We ran LDA (VWN) on Hf3S4Se2 (P-3m1, #164) (P-3m1-type order, 17% pairs of dissimilar atoms) (remark: doubtful: the gap is so narrow that the bands may be crossed or inverted) and found that its computed E_gap is 0.0 eV. We ran r²SCAN+rVV10 on w-BN (P63mc) and found that its computed E_gap is 5.7 eV. Experimentally, BN (hexagonal, P63/mmc) has a band gap of 6.4 eV (approximate). When SnSiO4 (Cmmm) (+2.25% shear strain between [100] and [010]) is calculated with rigid-ion Morse (force field), the elastic strain energy is 1.688 meV/atom and the σ_shear is 2.359 GPa. When Ni3Sn2Sb2 (C2/m, #12) (+2% equibiaxial strain in (100)) is calculated with DFT (PBE), the electronic density of states near the Fermi level (within about 0.2 eV) is 0.435 states/eV per atom. We ran DFT (PBE) on ordered Hf0.25Zr0.75O2 (Pmm2, #25) (+1% equibiaxial strain in (001)) and found that its electron band mass is 0.83 m_0. When AlVSe4 (I-4, #82) (+2.4% equibiaxial strain in (001)) is calculated with PET-OMAD-S+D3(BJ) (machine-learned potential), the elastic strain energy is 2.749 meV/atom and the mean in-plane stress σ∥ (positive = tensile) is 0.744 GPa. When ordered Ba0.5Sr0.5HfO3 (P4/mmm, #123) (+2% equibiaxial strain in (100)) is calculated with DFT (PBEsol), the mean in-plane stress σ∥ (positive = tensile) is 7.208 GPa. We ran DFT (PBEsol) on ordered Hf0.5Zr0.5O2 (Pc, #7) (-0.5% equibiaxial strain in (001)) and found that its volume per atom is 11 Å^3/atom. We ran DFT (PBE) on eta-Nb3Cr3C and found that its volume per atom is 14 Å^3/atom. When K2MnAs2O7 (P-42_1m, #113) is calculated with r2SCAN meta-GGA, the maximum spin magnetic moment on a single atom is 4.510 μ_B. We ran DFT (PBE) on ordered In0.25Ga0.5Al0.25As (R3m, #160) (uniaxial [0001] strain of -1%) and found that its lattice parameter along the a axis is 4.146 angstrom, its c-axis lattice parameter is 40.23 angstrom, its density is 4.831 g cm⁻³, its mean nearest-neighbor separation is 2.494 angstrom, its shortest bond length from Al to its first coordination sphere is 2.455 angstrom and its first-shell Al bond distance (max.) is 2.512 angstrom. We ran DFT (PBEsol) on TaNbW2 (C2/m) (C2/m order with 44% unlike pairs) and found that its volume per atom is 16 Å^3/atom. When Pb2LaNbO6 (C2/m) is calculated with DFT (PBE), the lattice parameter along the a axis is 10.14 angstrom, the unit-cell parameter b is 5.974 angstrom, the c-axis lattice parameter is 6.278 angstrom, the density is 7.769 g cm⁻³, the mean nearest-neighbor separation is 2.145 angstrom and the lattice angle β of the conventional cell is 123.4 degrees. We ran LAK on Nb4CN3 (P-3m1, #164) and found that its electronic density of states near the Fermi level (within about 0.2 eV) is 0.339 states/eV per atom. We ran DFT (PBE) on ordered InGa0.5Al0.5O3 (P-6m2, #187) (uniaxial [0001] strain of +0.8%) and found that its ⟨ε⊥⟩ is -0.237 %. When Lu2NbVO8 (I-4, #82) (at the lattice parameters of Ce2NbVO8) is calculated with DFT (PBEsol), the computed direct band gap is 2.780 eV. When Ta2NbMoCo8 (P3m1) (+0.8% uniaxial strain along [0001]) is calculated with DFT (PBEsol), the electronic density of states near the Fermi level (within about 0.4 eV) is 1.516 states/eV per atom, the spin polarisation of the electronic states near the Fermi level is -10.67 % and the maximum spin magnetic moment on a single atom is 1.007 μ_B. We ran rev-vdW-DF2 on La2GeCl2 (R-3m) (remark: without LO-TO splitting) and found that its top zone-centre optical mode is 201 cm-1. We ran DFT (PBE) on ReMoO5 (Cc) (at 8 GPa) and found that its lattice parameter along the a axis is 12.64 angstrom, its unit-cell parameter b is 4.744 angstrom, its c-axis lattice parameter is 5.336 angstrom, its density is 7.685 g cm⁻³, its mean nearest-neighbor separation is 1.871 angstrom and its shortest bond length from Re to its first coordination sphere is 1.834 angstrom. When LiO (P4_2/mmc, #131) (at the lattice parameters of AgO) is calculated with DFT-LDA (remark: without LO-TO splitting), the top zone-centre optical mode is 352 cm-1. When unstrained LiO (P63/mmc) is measured, the highest zone-centre phonon is 788 cm⁻¹ (powder, Raman). When SrRu2PbO6 (P4/mmm, #123) (at 2 GPa) is calculated with r2SCAN meta-GGA, the lattice parameter along the a axis is 3.934 angstrom, the c-axis lattice parameter is 7.822 angstrom, the density is 8.132 g cm⁻³ and the mean nearest-neighbor separation is 2.122 angstrom. When ordered In0.75Al0.25N (R3m, #160) (+1.6% equibiaxial strain in (0001)) is calculated with CHGNet 0.3.0+D3(BJ) (machine-learned potential), the elastic strain energy is 3.961 meV/atom and the mean in-plane stress σ∥ (positive = tensile) is 2.683 GPa. We ran WC on Mg3O2Se (P-3m1) (on the lattice of Mg3O2S) and found that its electronic density of states near the Fermi level (within about 0.2 eV) is 0.065 states/eV per atom. We ran Tersoff (force field) on SiGe (Pmm2) (+1.5% biaxial strain in the (001) plane) (remark: without LO-TO splitting) and found that its top zone-centre optical mode is 493 cm-1. In the lab, Si0.5Ge0.5 (diamond-type random alloy, Fd-3m) shows a highest zone-centre phonon of 490 cm⁻¹ (film, 300 K, Raman scattering).